Simulation summary

compound, symmetry, functional, remark, result, observed
Cs2KTlF6, Fm-3m, r²SCAN, without LO-TO splitting, highest optical phonon frequency at Γ 476 cm-1, -
HfTe, "P-6m2, #187", r²SCAN, -, average volume per atom 23.4 A^3/atom, -
Te7Tl9, "I4/m, #87", r2SCAN+rVV10, -, formation energy -0.27 eV per atom, -
dolomite-type B2O6SnSr, -, r2SCAN+rVV10, -, average volume per atom 11.8 A^3/atom, volume 11.82 Å³/atom (diffraction)
Ru5Sb2Ti4, "P-3m1, #164", r²SCAN, -, theoretical density 8.85 g/cm³; E_coh 5.62 eV per atom, -
GaGe3Y4, "Pmm2, #25", linear response in PBEsol, -, electron-phonon coupling constant λ 0.28, -
gold(I) chloride, "I41/amd, #141", HSE, -, calculated minimum direct band gap 2.32 eV, -
B2 LuPd, -, GGA-PBEsol, -, net magnetic moment μ 0.00 μB/atom, -
bismuth niobate, "P2/c, #13", GGA-PBE, -, average volume per atom 13.6 A^3/atom, BiNbO4 (P-1): volume 13.55 Å³/atom (diffraction)
Be4K3O18P5, "C2, #5", r2SCAN+rVV10, -, average volume per atom 13.1 A^3/atom, -
SrMgZnP2, P3m1, r2SCAN+rVV10, -, theoretical density 3.68 g/cm³; energy relative to competing phases 4 meV/atom; E_coh 3.50 eV per atom, -
sodium hexachloroplumbate, "P312, #149", r²SCAN, -, theoretical density 3.15 g/cm³; energy relative to competing phases 24 meV/atom; E_coh 2.82 eV per atom, -